Simulation summary

Formula & Space group & Case & Method & Remark & Result & expt. \\
\hline
Pd$_{12}$W & Im$\bar{3}$, #204 & - & r2SCAN, from the optical spectrum & - & plasma energy of the free electrons 2.33 eV & - \\
In$_{4}$HgNa & Cmmm, #65 & - & the Boltzmann equation for a metal (on r2SCAN's electron-phonon coupling, with PBEsol's spin-orbit correction) & - & mean free path of electrons at 300 K in r2SCAN, with any correction for spin-orbit coupling 5.3 nm; phonon-limited resistivity at 300 K in r2SCAN, with any correction for spin-orbit coupling 22.86 μΩ cm; resistivity at 300 K of a square wire 8 nm wide in r2SCAN, with any correction for spin-orbit coupling 28.3 μΩ cm; Drude lifetime of the electrons at 300 K in r2SCAN, with any correction for spin-orbit coupling 4.2 fs; ratio of the highest to the lowest resistivity by direction 1.93; phonon-limited resistivity at 300 K along the best direction 18.65 μΩ cm & - \\
ZnMoO4 & P2/c & - & r2SCAN+rVV10 & - & volume 11 Å³/atom & ZnMoO4 (P-1): volume 14.27 Å³/atom (diffraction) \\
Sr7In3N2 & Cmmm & (010) surface & DFT-PBEsol & - & surface energy 0.6 J/m2 & - \\
Ag2HgGeTe4 & I-42m & (101) surface & r2SCAN+rVV10 & perhaps lowered by a distortion & surface energy 0.4 J/m2 & - \\
Al$_{3}$Co$_{3}$Si$_{4}$ & Im$\bar{3}$m, #229 & - & DFT-r2SCAN & - & shear modulus 62 GPa; Young's modulus 166 GPa & - \\
SrLiSb$_{2}$ & Pnma, #62 & - & r2SCAN+rVV10 & - & density 4.92 g/cm³; energy above competing phases 84 meV/atom; cohesive energy 3.07 eV/atom; states at Fermi level 0.27 per eV per atom & - \\
(1 1 1) Ga$_{16}$Co$_{3}$Gd$_{4}$ surface & P4/mmm, #123 & - & DFT-r2SCAN & - & surface energy 1.3 J/m2 & - \\